First-principles data

Within HSE06 hybrid DFT, SnPtS₃Te (P3m1) is found to have a calculated energy band gap of 0.0 eV.

Ca5Ga4Pb (P4/mmm) was studied in PET-OMat-S (machine-learned potential) (remark: doubtful: it relaxed to a cell whose proportions differ from the given one's by over 8%), where its formation energy per atom equals -0.4 eV atom⁻¹.

Within DFT (PBEsol), Co₂Pd₆Ni (Fmmm) (ε_biax = -0.75% in the (001) plane) is found to have a volume of 13 Å3/atom.

Within DFT (PBEsol), CaEu₂Al₆Ge₆ (P3̄1m) (ε_biax = -4.5% in the (0001) plane) is found to have an a-axis lattice constant of 6.942 Å, a cell parameter along the c axis of 7.205 Å, a ρ of 5.201 g/cm³, an average nearest-neighbor distance ⟨dNN⟩ of 2.564 Å, a shortest center-to-vertex distance in the Al coordination polyhedron of 2.461 Å and a maximum first-shell bond length around aluminum of 2.627 Å.

Within r2SCAN meta-GGA, TaAg₅ (C2/m) is found to have a volume of 17 Å3/atom.

Within HSE03, CaZrSe₃ (Pnma) (with the lattice vectors of SrZrSe₃) is found to have a calculated smallest valence-to-conduction band gap at the same k-point of 1.038 eV.

Ta₃MoC₄ (I4/mmm) was studied in PET-MAD-S 1.6 (machine-learned potential), where its C44 equals 76.78 GPa, its Poisson's ratio νH in the Hill approximation equals 0.293, its longitudinal wave speed cL in a polycrystal equals 5.906 km/s, its shear sound speed (polycrystalline) equals 3.197 km/s and its Debye temperature ΘD from the average sound velocity equals 479.1 K.

Within vdW-DF-C09, Rb₂Ge₂Se₅ (P2₁/c) (with the lattice vectors of K₂Ge₂Se₅) (remark: doubtful) is found to have a directionally averaged hole effective mass (harmonic mean) of 2.469 m_e.

Within OFR2, HfTiAsSb (P6₃mc) is found to have a formation energy per atom of -0.7 eV atom⁻¹.

Within PET-OMat-S (machine-learned potential), LaMnSiN (P4/nmm) (remark: without LO-TO splitting) is found to have a top zone-centre optical mode of 672 cm^-1.

Hg₂SiSe₄ (I4̄2m) was studied in SG4, where its C33 equals 40.54 GPa, its C44 equals 20.79 GPa, its Poisson's ratio νH in the Hill approximation equals 0.300, its longitudinal wave speed cL in a polycrystal equals 2.675 km/s, its shear sound speed (polycrystalline) equals 1.429 km/s and its Debye temperature ΘD from the average sound velocity equals 158.0 K.

Within r2SCAN meta-GGA, In₈As₇Sb (P4̄m2) is found to have an a-axis lattice constant of 8.728 Å, a cell parameter along the c axis of 6.158 Å, a ρ of 5.538 g/cm³ and an average nearest-neighbor distance ⟨dNN⟩ of 2.656 Å.

BaCo₆As₂ (P4/mmm) was studied in DFT (PBEsol), where its a-axis lattice constant equals 3.689 Å, its cell parameter along the c axis equals 9.806 Å, its ρ equals 7.973 g/cm³ and its average nearest-neighbor distance ⟨dNN⟩ equals 2.438 Å.

Within r2SCAN meta-GGA, BaCdPt (P4/nmm) (ε_biax = +2.4% in the (001) plane) is found to have an a-axis lattice constant of 4.634 Å, a cell parameter along the c axis of 7.766 Å, a ρ of 8.859 g/cm³, an average nearest-neighbor distance ⟨dNN⟩ of 3.047 Å, a shortest center-to-vertex distance in the Pt coordination polyhedron of 2.864 Å and a maximum first-shell bond length around platinum of 2.864 Å.

As measured, unstrained Pb4Ga4GeS12 (P-421c) has a volume of 23.43 Å³/atom (293 K, diffraction). Within HSE06 hybrid DFT, Pb₄Ga₄GeS₁₂ (P4̄2₁c) (ε_biax = +2.4% in the (001) plane) is found to have a volume of 25 Å3/atom.

BiInTe₃ (R3m) was studied in DFT-LDA (remark: doubtful: the gap is so narrow that the bands may be crossed or inverted), where its calculated smallest valence-to-conduction band gap at the same k-point equals 0.869 eV.

In the lab, PtS2 (P-3m1) shows a volume of 18.26 Å³/atom (diffraction). PtS₂ (P6₃mc) was studied in r2SCAN+rVV10, where its volume equals 19 Å3/atom.

Within SevenNet-l3i5 (machine-learned potential), InBr₂I (P6₃/mmc) (remark: doubtful: it relaxed to a cell whose proportions differ from the given one's by over 8%) is found to have a formation energy per atom of -0.5 eV atom⁻¹.

Within MACE-MPA-0+D3(BJ) (machine-learned potential), In3Se2S (P3m1) is found to have a formation energy per atom of -0.5 eV atom⁻¹.

Within MS-B86bl, ZrNiSi₂ (Cmcm) is found to have a volume of 15 Å3/atom.

MgCd₃Te₄ (I4̄2m) was studied in r2SCANh, where its calculated smallest valence-to-conduction band gap at the same k-point equals 2.088 eV.

MgMn₂Cl₆ (C2/m) was studied in optB86b-vdW+U (remark: not the ground state), where its maximum site-projected spin moment equals 4.612 μB.

Within DFT (PBEsol), TaRu₂Al₅ (I4/mmm) (remark: without LO-TO splitting) is found to have a top zone-centre optical mode of 387 cm^-1.

Experiment gives ZnS (8-layer polytype, P63mc) a volume of 19.71 Å³/atom (diffraction). Within Stillinger-Weber (force field), 9R-ZnS (R3m) is found to have a volume of 20 Å3/atom.

Within PET-MAD-S 1.6 (machine-learned potential), RbGaTe2 (Ama2) is found to have a volume of 44 Å3/atom.

TaHf₇N₄ (P3m1) was studied in DFT (PBEsol), where its volume equals 15 Å3/atom.

Within DFT-LDA, VF₃Cl (Pm3̄m) (remark: doubtful) is found to have a volume of 12 Å3/atom.

Within DFT (PBEsol), InGa4N3Bi2 (R3m) is found to have a density of electronic states g(E) within roughly 0.2 eV on either side of the Fermi level of 0.274 states/eV per atom.

Within r2SCAN meta-GGA, Ca₂PdH₄ (I4/mmm) is found to have a volume of 12 Å3/atom.

Within r2SCANh, NOCl (Pnma) (under 3 GPa pressure) (remark: doubtful: the step to a band edge, which was taken from another method's bands, may not hold here) is found to have a calculated energy band gap of 2.6 eV.

Within HSE06 hybrid DFT, PbGeBr₄ (P2/m) (remark: doubtful: it includes the strain energy of another functional's geometry) is found to have a relative total energy (C2 phase taken as zero) of 13.64 meV per atom.

CdZn₆Se₇ (R3m) was studied in DFT (PBEsol) (remark: without LO-TO splitting), where its top zone-centre optical mode equals 241 cm^-1.